DFT results

crystal; symmetry; case; method; remark; result; observed
Mg2Cd2SeTe3; Amm2; -; PBE; -; mean electron mass 0.12 m_e; -
Zr4AlN3; P63/mmc; -; PET-OMat-S (machine-learned potential); -; energy of formation -1.48 eV/atom; -
TaV2MoSe6; R3, No. 146; -; MS2; doubtful; net moment 0.30 μB/atom; -
LiMg14SbO16; P4/mmm, No. 123; +1.5% biaxial strain in the (110) plane, other dimensions held; PBEsol; -; "energy relative to the unstrained cell 4.662 meV/atom; mean in-plane stress, positive in tension 5.327 GPa"; -
Ba2HfTe4; I4/mmm; -; PBE; -; volume 38.9 Å³/atom; -
SnSi6C3; Cm; -; PBEsol; -; density of states within about 0.2 eV of the Fermi level 0.214 states/eV per atom; -
MoAg; Cmmm, No. 65; +1.5% uniaxial strain along [100]; AM05; -; volume 15.8 Å³/atom; -
Ga5AlSb6; Cm, No. 8; -; PET-OMat-S (machine-learned potential); without LO-TO splitting; top optical phonon 304 cm-1; -
Nb2TiWS8; Cm, No. 8; -; PBEsol; -; mean distance from the W site to its 6 nearest neighbours 2.400 Å; -
ScInBi2O6; R3; -; LDA; -; energy of formation -2.04 eV/atom; -
NaZnHBr2; Pmmm, No. 47; at 10 GPa; PBEsol; -; mean electron mass 0.64 m_e; -
MoTiTe4; P4/mmm; +1.5% biaxial strain in the (001) plane; HSE06; -; net moment 0.54 μB/atom; -
FeNiB; Ima2, No. 46; -; PBEsol; -; energy of formation -0.30 eV/atom; -
zinc silicon nitride; R3m, No. 160; -; LDA; -; volume 10.2 Å³/atom; -
barium iron tantalate; P4/mmm, No. 123; -; CHGNet 0.3.0 (machine-learned potential); not the ground state; "elastic constant C44 62.59 GPa; Poisson's ratio (Hill average) 0.278; longitudinal speed of sound in a polycrystal 5.426 km/s; transverse speed of sound in a polycrystal 3.007 km/s; elastic Debye temperature 414.7 K"; -
trigonal Te; P3121; -; LDA; doubtful; "shear modulus (Hill average) 26.21 GPa; Young's modulus (Hill average) 65.01 GPa; elastic constant C11 61.62 GPa; elastic constant C12 15.34 GPa; elastic constant C13 38.07 GPa; elastic constant C33 97.24 GPa"; shear modulus 16.67 GPa (A8, approximate), Young's modulus 41 GPa, C11 32.7 GPa (trigonal, single crystal, constant electric field), C12 9 GPa (single crystal, 293 K, ultrasonic), C13 25.7 GPa (trigonal, single crystal, 298 K), C33 70.8 GPa (trigonal, single crystal, 298 K)
BC8 carbon; -; +2.4% biaxial strain in the (110) plane, other dimensions held; rSCAN; -; hole mass (harmonic mean over directions) 0.468 m_e; C (diamond, Fd-3m): hole mass 1.1 m_e (single crystal, 1e+16 carriers per cm³, 300 K, type IIb, p-type, optical)
TiVC; P3m1, No. 156; -; PBEsol; -; "density of states within about 0.2 eV of the Fermi level 1.150 states/eV per atom; mean Fermi velocity 2.090 10⁵ m/s"; -
wurtzite indium antimonide; P63mc, No. 186; +2% biaxial strain in the (0001) plane; r²SCAN; -; volume 36.3 Å³/atom; unstrained InSb (F-43m): volume 34.12 Å³/atom (diffraction)
WSO6; P4212, No. 90; -; PBEsol; -; "density 4.773 g/cm³; mean distance to the nearest neighbour 1.700 Å; lattice constant a 4.795 Å; lattice constant c 9.437 Å; mean distance from the S site to its 5 nearest neighbours 1.720 Å"; -
B2 MnHg; -; -; SCAN; -; net moment 0.00 μB/atom; -
LaLuAl2O6; R3, No. 146; +1% biaxial strain in the (0001) plane; LAK; doubtful; mean electron mass 3.30 m_e; -
PdRuSi; P-62m, No. 189; -; PBEsol; -; "density of states within about 0.2 eV of the Fermi level 0.931 states/eV per atom; spin polarisation near the Fermi level -6.95 %; largest spin moment on one atom 0.177 μB"; -
RbLaS2; R-3m, No. 166; -; PBE; -; mean electron mass 0.66 m_e; -
ordered Sn0.25Si0.75; P-4m2, No. 115; -; PET-OMAD-S (machine-learned potential); without LO-TO splitting; top optical phonon 453 cm-1; -
PtAuIn4; R-3m, No. 166; -; SevenNet-l3i5 (machine-learned potential); -; lowest optical phonon at the zone centre (negative if imaginary) 37.77 cm⁻¹; -
Zr2Rh4AlSb; R-3m, No. 166; +2% biaxial strain in the (0001) plane; r²SCAN; -; "lattice constant a 4.575 Å; lattice constant c 22.25 Å; density 9.176 g/cm³; mean distance to the nearest neighbour 2.620 Å; shortest distance from Sb to its first shell of neighbours 2.886 Å; longest distance from Sb to its first shell of neighbours 3.242 Å"; -
Mg2SbBr; R-3m, No. 166; -; PBE; without LO-TO splitting; top optical phonon 237 cm-1; -
CsCl-type RuSi; Pm-3m; -3% uniaxial strain along [110]; PBEsol; -; volume 12.3 Å³/atom; -
CuZnO2; P3m1, No. 156; -; PBE; -; "density 5.552 g/cm³; mean distance to the nearest neighbour 1.965 Å; lattice constant a 3.229 Å; lattice constant c 5.330 Å; mean distance from the Cu site to its 4 nearest neighbours 1.983 Å"; -
Sr2ZrNbO6; P4/mmm, No. 123; -; LDA; -; density of states within about 0.2 eV of the Fermi level 0.192 states/eV per atom; -
sodium arsenide; P63/mmc, No. 194; -; PBEsol; without LO-TO splitting; top optical phonon 214 cm-1; -